{"formula": "F5Fe4Se3", "sg": "Cmcm", "xc": "PET-OMat-S (machine-learned potential)", "remark": "not the ground state; doubtful: it relaxed to a cell whose proportions differ from the given one's by over 8%; without LO-TO splitting", "top optical phonon [cm-1]": 417}
{"formula": "C2SiW", "sg": "P63mc", "xc": "MACE-MPA-0 (machine-learned potential)", "remark": "without LO-TO splitting", "top optical phonon [cm-1]": 698}
{"formula": "alpha-Zr", "sg": "P63/mmc", "xc": "DFT (PBE)", "remark": "without LO-TO splitting", "top optical phonon [cm-1]": 149}
{"formula": "Fe6CoPd5 intermetallic", "sg": "P4/mmm", "xc": "MACE-MPA-0 (machine-learned potential)", "remark": "without LO-TO splitting", "top optical phonon [cm-1]": 225}
{"formula": "AsNbSi", "sg": "P4/nmm", "xc": "PET-OMAD-S (machine-learned potential)", "remark": "without LO-TO splitting", "top optical phonon [cm-1]": 409}
{"formula": "layered CoLiO2", "xc": "PET-MAD-S 1.6 (machine-learned potential)", "remark": "without LO-TO splitting", "top optical phonon [cm-1]": 601, "observed": "highest zone-centre phonon 595 cm⁻¹ (rhombohedral layered, Raman spectroscopy)"}
{"formula": "4H-SiC", "sg": "P63mc", "case": "-1% uniaxial strain along [11-20]", "xc": "GFN1-xTB (tight binding)", "remark": "without LO-TO splitting", "top optical phonon [cm-1]": 762, "observed": "unstrained SiC (3C (zinc blende), F-43m): highest zone-centre phonon 797.5 cm⁻¹ (292 K, FTIR reflectance)"}
{"formula": "lithium lead nitride LiPbN", "sg": "P42/mmc", "case": "at 1.5 GPa", "xc": "DFT (PBE)", "remark": "without LO-TO splitting", "top optical phonon [cm-1]": 749}
{"formula": "GeNi4Pt", "sg": "P-6m2", "xc": "SevenNet-l3i5 (machine-learned potential)", "remark": "without LO-TO splitting", "top optical phonon [cm-1]": 268}
{"formula": "MnCl2", "sg": "R-3m", "case": "on the lattice of NiCl2", "xc": "rev-vdW-DF2", "remark": "without LO-TO splitting", "top optical phonon [cm-1]": 289}
{"formula": "B1 SbSc", "case": "-2% uniaxial strain along [001]", "xc": "DFT-LDA", "remark": "without LO-TO splitting", "top optical phonon [cm-1]": 256}
{"formula": "ZrSnSe4", "case": "sheet, on the lattice of ZrSnS4", "xc": "DFT (PBE)", "remark": "without LO-TO splitting", "top optical phonon [cm-1]": 252}
{"formula": "CdHgTe2", "sg": "P3m1", "case": "-0.5% uniaxial strain along [11-20]", "xc": "Stillinger-Weber (force field)", "remark": "without LO-TO splitting", "top optical phonon [cm-1]": 198}
{"formula": "AsCa2Li2Sb", "sg": "P4mm", "xc": "PET-OMat-S (machine-learned potential)", "remark": "without LO-TO splitting", "top optical phonon [cm-1]": 347}
{"formula": "titanium aluminum nitride Ti3AlN", "sg": "Pm-3m", "case": "at 3 GPa", "xc": "PET-MAD-S 1.6 (machine-learned potential)", "remark": "without LO-TO splitting", "top optical phonon [cm-1]": 680}
{"formula": "CuCo intermetallic", "sg": "R-3m", "xc": "MACE-MPA-0 (machine-learned potential)", "remark": "without LO-TO splitting", "top optical phonon [cm-1]": 251}
{"formula": "ordered Zr0.75Ti0.25Se2", "sg": "Amm2", "xc": "DFT (PBEsol)", "remark": "doubtful: it relaxed to a cell whose proportions differ from the given one's by over 8%; without LO-TO splitting", "top optical phonon [cm-1]": 297}
{"formula": "MnCo4Ni3 intermetallic", "sg": "P-4m2", "xc": "MEAM (force field)", "remark": "without LO-TO splitting", "top optical phonon [cm-1]": 304}
{"formula": "zinc-blende BeS", "sg": "F-43m", "xc": "DFT (PBEsol)", "remark": "without LO-TO splitting", "top optical phonon [cm-1]": 579}
{"formula": "wurtzite CdSe", "sg": "P63mc", "case": "+3% uniaxial strain along [0001]", "xc": "r2SCAN meta-GGA", "remark": "without LO-TO splitting", "top optical phonon [cm-1]": 177}
{"formula": "HfSSe", "case": "nanosheet, on the lattice of MoSSe", "xc": "DFT (PBEsol)", "remark": "without LO-TO splitting", "top optical phonon [cm-1]": 368}
{"formula": "Sn2CdS3", "sg": "P-3m1", "xc": "DFT (PBE)", "remark": "without LO-TO splitting", "top optical phonon [cm-1]": 230}
{"formula": "cassiterite (O2Sn)", "case": "+3.6% biaxial strain in the (001) plane", "xc": "BLYP", "remark": "without LO-TO splitting", "top optical phonon [cm-1]": 614, "observed": "unstrained O2Sn (rutile, P42/mnm): highest zone-centre phonon 777 cm⁻¹ (single crystal, B2g mode)"}
{"formula": "zinc iron oxide ZnFeO2", "sg": "P4/mmm", "xc": "MACE-MPA-0 (machine-learned potential)", "remark": "without LO-TO splitting", "top optical phonon [cm-1]": 344}
{"formula": "tungsten molybdenum silicide W2MoSi6", "sg": "C222", "case": "+1% biaxial strain in the (100) plane", "xc": "DFT (PBEsol)", "remark": "without LO-TO splitting", "top optical phonon [cm-1]": 409}
{"formula": "ordered Sn0.2Si0.8C", "sg": "R3m", "xc": "PET-MAD-S 1.6 (machine-learned potential)", "remark": "without LO-TO splitting", "top optical phonon [cm-1]": 929}
{"formula": "CdHgSSe", "sg": "P3m1", "xc": "r2SCAN meta-GGA", "remark": "without LO-TO splitting", "top optical phonon [cm-1]": 255}
{"formula": "magnesium lead sulfide MgPb2S3", "sg": "Pmn21", "xc": "PET-OMAD-S (machine-learned potential)", "remark": "without LO-TO splitting", "top optical phonon [cm-1]": 351}
{"formula": "niobium phosphide NbP", "sg": "I41md", "case": "+0.5% biaxial strain in the (100) plane", "xc": "PET-MAD-S 1.6 (machine-learned potential)", "remark": "without LO-TO splitting", "top optical phonon [cm-1]": 356, "observed": "unstrained NbP (I41md): highest zone-centre phonon 391 cm⁻¹ (single crystal, Raman at room temperature)"}
{"formula": "B1 CTi", "case": "at 4 GPa", "xc": "DFT-LDA", "remark": "without LO-TO splitting", "top optical phonon [cm-1]": 566}
{"formula": "Fe3CoB4", "sg": "Pm", "xc": "PET-OMat-S (machine-learned potential)", "remark": "without LO-TO splitting", "top optical phonon [cm-1]": 745}
{"formula": "gold bismuth gallium oxide Au2BiGaO4", "sg": "P-3m1", "xc": "DFT (PBEsol)", "remark": "without LO-TO splitting", "top optical phonon [cm-1]": 644}